Computed values

Lu2MnS4 (space group Fd-3m), uniaxially strained by +0.5% along [110] by PBEsol => maximum local spin moment 4.220 Bohr magnetons, total energy per atom referenced to zero strain 0.107 meV/atom, uniaxial stress (tension positive) 0.362 GPa
Li2ZrMoO6 (space group R3), +4.5% shear strain between [11-20] and [0001] by PBE => mean distance to the closest neighbouring atom 1.931 Å, shortest Li nearest-neighbour distance 1.994 Å, longest Li–X distance (X = first-shell neighbor) 2.232 Å
rock-salt AgCl (space group Fm-3m), (001) plane strained biaxially by +0.5% by LDA (remark: without LO-TO splitting) => ω_max(Γ) 140 1/cm; vs measured: unstrained AgCl (Fm-3m): highest zone-centre phonon 119 cm⁻¹ (25 K, far-infrared reflection)
Mo6S8Tl (space group R-3) by r2SCAN => crystallographic density D_x 5.871 g/cm3, mean distance to the closest neighbouring atom 2.446 Å, cell parameter a 9.312 Å, c 11.71 Å, mean first-shell distance at the S site 2.479 Å
ordered Zr0.25Ti0.75Si0.75Ge0.25 (space group Pm), +1.5% equibiaxial strain in (010), other strain components zero by PBEsol => density of states within about 0.2 eV of the Fermi energy 0.323 states/eV per atom, total energy per atom referenced to zero strain 7.136 meV/atom, mean in-plane stress (negative in compression) 4.803 GPa
BaCuO4Zr (space group I4mm), at a pressure of 8 GPa by CHGNet 0.3.0 (machine-learned potential) => volume per atom 13 A^3/atom
ordered W0.75Mo0.25S2 (space group P-6m2), at a pressure of 6 GPa by SevenNet-0+D3(BJ) (machine-learned potential) => volume per atom 16 A^3/atom
L12 Fe3Ni (space group Pm-3m) by WC => total magnetic moment per atom 2.0 μB per atom
AlN6Sc2Y3 (space group P2/m) by HSE06 => calculated energy gap 1.2 eV
Ge2Pd6Si (space group P-6) by PBEsol => volume per atom 15 A^3/atom
Cd4SSe3 (space group Cm) by revPBE => calculated energy gap 0.9 eV
MoSSe (space group P-6m2), P-6m2-ordered, unlike-pair fraction 35% by r²SCAN+D3(BJ) => cell parameter a 3.233 Å, c 25.33 Å, crystallographic density D_x 5.993 g/cm3, mean distance to the closest neighbouring atom 2.455 Å